{"formula": "Ba₆BiB₃S₁₂", "sg": "P2₁/c, no. 14", "case": "after r2SCAN+rVV10 structural relaxation", "xc": "LC-ωPBE", "calculated least direct gap [eV]": 8.25}
{"formula": "Li₂PbGeS₄", "sg": "I4̄2m, no. 121", "xc": "hybrid DFT (HSE06)", "volume [Å³ per atom]": 20.9}
{"formula": "C15 MgCu₂", "xc": "rev-vdW-DF2", "energy of formation [eV per atom]": -0.14, "lab value": "formation enthalpy = -34.79 kJ/mol, or -0.1202 eV/atom (powder, solution calorimetry in liquid aluminium)"}
{"formula": "α-Mg₃Bi₂", "sg": "P3̄m1, no. 164", "xc": "HSE06+D3", "energy of formation [eV per atom]": -0.32, "lab value": "formation enthalpy = -155 kJ/mol (La2O3 type (D5_2), 298 K)"}
{"formula": "elpasolite Cs₂AgBiCl₆", "case": "after r2SCAN+rVV10 structural relaxation", "xc": "HISS", "calculated band gap [eV]": 3.22, "lab value": "band gap = 2.77 eV (elpasolite (double perovskite), powder, indirect)"}
{"formula": "InVO4", "sg": "Cmcm", "xc": "r2SCAN+rVV10", "volume [Å³ per atom]": 13.3, "lab value": "volume = 13.53 Å³/atom (diffraction)"}
{"formula": "B3 AlAs", "xc": "vdW-DF2", "bulk modulus [GPa]": 57, "lab value": "bulk modulus = 77.2 GPa"}
{"formula": "orthorhombic PdS₂", "sg": "Pbca, no. 61", "xc": "PBE0", "volume [Å³ per atom]": 21.9, "lab value": "volume = 18.99 Å³/atom (diffraction)"}
{"formula": "Li₂B₄O₇", "sg": "I4₁cd, no. 110", "xc": "DFT-PBE", "electronic permittivity": 2.53}
{"formula": "β-LiGaO₂", "case": "based on the r2SCAN crystal structure", "xc": "HISS", "calculated band gap [eV]": 6.07, "lab value": "optical gap = 5.6 eV (at an unstated temperature, on a sample made by ion exchange)"}
{"formula": "YNiSi₃", "sg": "Cmmm, no. 65", "xc": "vdW-DF2", "volume [Å³ per atom]": 17.5, "lab value": "YNiSi3 (Amm2): volume = 16.59 Å³/atom (diffraction)"}
{"formula": "BaV₂O₆·H₂O", "sg": "P2₁2₁2₁, no. 19", "case": "based on the r2SCAN crystal structure", "xc": "HSE06 with spin-orbit coupling", "calculated least direct gap [eV]": 4.77}